Simulation summary

DFT-r2SCAN predicts that the neutral point defect V$_\text{Pd}$ in monoclinic PdNi$_3$GeSi$_3$ (Pm, No. 6) (32-atom cell, chemical potentials of the pure elements) has a defect formation energy of 2.0 eV.
DFT-r2SCAN gives the neutral point defect Al$_\text{Ga}$ (site 4 of 4) in rhombohedral InGa$_4$Al$_2$As$_7$ (R3m, No. 160) (periodic cell with 42 atoms) a mean outward shift of the defect site's first shell of neighbours of -0.001 Å and a largest shift of a host atom of 0.004 Å.
HISS gives a (11-20)-oriented surface of hexagonal Nb$_4$B$_2$SnGe (P-6m2, No. 187) (thickness t = 4.9 Å) a computed band gap of 0.0 eV.
DFT-PBEsol gives the neutral point defect Sb$_\text{Hf}$ in hexagonal Hf$_3$Ti$_7$Ga$_3$Sb$_3$ (P-62m, No. 189) (32-atom cell, chemical potentials of the pure elements) a defect formation energy of 2.3 eV.
DD-RSH-CAM gives Cs2ThBr5I (I4mm) a computed widest gap near the Fermi level of 6.372 eV and a computed gap between filled and empty levels of 6.372 eV.
DFT-PBEsol predicts that monoclinic Cu$_2$In$_2$Sb (C2/m, No. 12) has a density of states within about 0.4 eV of the Fermi level of 0.401 states/eV per atom.
DFT-HSE06 predicts that orthorhombic IrRh$_2$Co$_4$ (Imm2, No. 44) has a computed band gap of 0.0 eV.
DFT-PBEsol gives WMoSiGe3 (Cm) a density of states within about 0.2 eV of the Fermi level of 0.202 states/eV per atom, a shear modulus (Hill average) of 157.8 GPa, a Young's modulus (Hill average) of 372.7 GPa, a Poisson's ratio (Hill average) of 0.181, a longitudinal speed of sound in a polycrystal of 6.349 km/s and a transverse speed of sound in a polycrystal of 3.962 km/s.
DFT-HSE06 gives a neutral Cu vacancy (next to 8 Ag and 4 Cu) in Ag5Cu3 (Cm) (32-atom cell) a density of states within about 0.4 eV of the Fermi level of 0.234 states/eV per atom.
In the lab, BiVO4 (Pbcn) shows a volume of 13.44 Å³/atom (diffraction). DFT-r2SCAN gives tetragonal scheelite BiVO4 (I41/a) a volume of 13 Å³/atom.
HSE12s gives a (001)-oriented surface of tetragonal SrPd$_4$Si$_2$ (P4$_2$/mnm, No. 136) (thickness t = 7.5 Å) a work function of 3.5 eV.
DFT-PBEsol gives Cs2IrFCl5 (I4mm) (remark: without LO-TO splitting) a top optical phonon of 514 cm-1.
WC predicts that a (100)-oriented surface of tetragonal Y$_2$Ni$_2$Sn (P4/mbm, No. 127) (thickness t = 3.6 Å) has a density of states within about 0.2 eV of the Fermi level of 0.838 states/eV per atom.
HISS gives trigonal AsTe$_2$ (P-3m1, No. 164) a density of states within about 0.2 eV of the Fermi level of 0.574 states/eV per atom.
MS0 predicts that a (100)-oriented surface of tetragonal MgZn$_2$Te$_3$ (I-4m2, No. 119) (thickness t = 8.7 Å) has a computed smallest direct gap of 2.272 eV.
HSE06+D3 gives a two-dimensional structure of monoclinic TeAsI (P2$_1$/m, No. 11) (4-layer) a mean distance to the nearest neighbour of 2.800 Å, a height between the outermost atoms of 24.65 Å and a mean spacing of the layers of 6.951 Å.
TASK gives a (100)-oriented surface of orthorhombic HfO$_2$ (Pbcn, No. 60) (thickness t = 9.8 Å) an ionization energy of 7.7 eV.
DFT-HSE06 predicts that a neutral Pd-on-Hf antisite in HfPdNiAl (P-3m1) (32-atom cell) has a density of states within about 0.4 eV of the Fermi level of 0.417 states/eV per atom.
LAK gives trigonal ordered Hf$_{0.25}$Ti$_{0.75}$Se$_2$ (P-3m1, No. 164) (remark: doubtful: it includes the strain energy of another functional's geometry) an energy of formation of -1.2 eV/atom.
DFT (LDA) predicts that the (100) surface of Zr3CoGe2 (Pnma) (10.6 Å film) (remark: doubtful: it includes the strain energy of another functional's geometry) has a surface energy of 1.9 J/m2.
DFT-r2SCAN gives a (100)-oriented surface of tetragonal MgNiP (P4/nmm, No. 129) (thickness t = 11.3 Å) a mean distance to the nearest neighbour of 2.376 Å, a distance between the film's outermost nuclei of 9.616 Å and a shortest distance between two atoms of 2.208 Å.
DFT (LDA) predicts that a (010)-oriented surface of orthorhombic ZrSb (Cmcm, No. 63) (thickness t = 5.2 Å) has a density of states within about 0.2 eV of the Fermi level of 0.919 states/eV per atom.
DFT-r2SCAN gives a (100)-oriented surface of orthorhombic YGe (Pnma, No. 62) (thickness t = 7.9 Å) a density of states within about 0.2 eV of the Fermi level of 0.666 states/eV per atom.
Measurements on NaCl (Fm-3m) find an electron affinity of 0.5 eV (single crystal, from Ag vacuum threshold minus Ag contact barrier, internal photoemission threshold). MS2 predicts that a (001)-oriented surface of rock-salt NaCl (thickness t = 11.2 Å) has an electron affinity of 1.2 eV.